[HSE06] BiTaO4 (space group P-1), Fe substituting for Ta (site 2 of 2), 12.5% Fe: calculated maximum gap around the Fermi energy = 1.808 eV, calculated occupied-unoccupied gap = 1.808 eV, M_tot per cell = 3 μ_B, maximum spin magnetic moment on a single atom = 2.561 μ_B [expt.: undoped BiTaO4 (P-1): band gap 3.06 eV (powder, UV-vis diffuse reflectance)]
[PBE0-1/3] Cd₆S₂Se₃Te (space group P3m1, #156), Mg(Cd) defect (site 3 of 6), 1 out of 24: calculated maximum gap around the Fermi energy = 1.860 eV, calculated occupied-unoccupied gap = 1.860 eV, M_tot per cell = 0.000 μ_B, maximum spin magnetic moment on a single atom = 0.000 μ_B
[DD-r2SCANH] HgAsP (space group P3m1, #156): calculated maximum gap around the Fermi energy = 1.004 eV, calculated occupied-unoccupied gap = 1.004 eV
[SCAN+rVV10] ScAgSn2Se4 (space group P2/m), Au substituting for Ag, 1 in 4 (remark: doubtful: the cells may differ in a second way, such as a distortion that only some of them made, so their differences needn't come from the stated change): calculated maximum gap around the Fermi energy = 0.590 eV, calculated occupied-unoccupied gap = 0.590 eV
[HSE06+D3(BJ)] AgH4WNS4 (space group I-4), Se substituting for N, 1 in 4: calculated maximum gap around the Fermi energy = 1.498 eV, calculated occupied-unoccupied gap = 0.703 eV, M_tot per cell = 1 μ_B, maximum spin magnetic moment on a single atom = 0.605 μ_B
[LDA] VTe2H (space group R3m): calculated maximum gap around the Fermi energy = 0.601 eV, calculated occupied-unoccupied gap = 0.601 eV
[HSE06] AlCa₂GeAs (space group P1̄, #2), Pb(As) defect, 1 out of 6: calculated maximum gap around the Fermi energy = 0.224 eV, calculated occupied-unoccupied gap = 0.224 eV, M_tot per cell = 1 μ_B, maximum spin magnetic moment on a single atom = 0.223 μ_B
[HSE06] Cs₂SiF₆ (space group Fm3̄m, #225), Sb(Si) defect, 1 out of 4: calculated maximum gap around the Fermi energy = 4.461 eV, calculated occupied-unoccupied gap = 1.668 eV, M_tot per cell = 1 μ_B, maximum spin magnetic moment on a single atom = 0.170 μ_B
[HSE06] PbN2S2 (space group P212121): calculated maximum gap around the Fermi energy = 1.764 eV, calculated occupied-unoccupied gap = 1.764 eV
[CAM-B3LYP] Sr2OI2 (space group Ibam), Te substituting for I, 1 in 12 (remark: doubtful): calculated maximum gap around the Fermi energy = 4.234 eV
[HSE06] BiAs₃Se₆ (space group P2₁/m, #11): calculated maximum gap around the Fermi energy = 0.964 eV, calculated occupied-unoccupied gap = 0.964 eV
[LDA] MgSiO3 (space group Imm2), neutral O vacancy (site 4 of 4), 30-atom cell: calculated maximum gap around the Fermi energy = 3.325 eV, calculated occupied-unoccupied gap = 3.325 eV [expt.: undoped MgSiO3 (enstatite, Pbca): band gap 8.8 eV (300 K, normal-incidence specular reflectance)]
[optB88-vdW] Ba6ZrO8 (space group I4/mmm), La substituting for Ba, 1 in 12: calculated maximum gap around the Fermi energy = 2.595 eV, calculated occupied-unoccupied gap = 0.000 eV
[HSE03] SnCoNa₂O₄ (space group P2/m, #10), Sb(Sn) defect, 1 out of 4 (remark: doubtful: the moment doesn't fit the electron count, so bands are partly filled on this k-mesh): calculated maximum gap around the Fermi energy = 2.402 eV, calculated occupied-unoccupied gap = 0.000 eV, M_tot per cell = 12 μ_B, maximum spin magnetic moment on a single atom = 2.678 μ_B
[HSE06] greenockite (CdS), Re(Cd) defect, 1 out of 18: calculated maximum gap around the Fermi energy = 1.402 eV, calculated occupied-unoccupied gap = 0.000 eV [expt.: undoped CdS (P63mc): band gap 2.4 eV (295 K)]
[r2SCAN+D3(BJ)] Ga₈TeSe₃S₄ (space group P1, #1), Br(Se) defect (site 2 of 3), 1 out of 6: calculated maximum gap around the Fermi energy = 0.765 eV, calculated occupied-unoccupied gap = 0.000 eV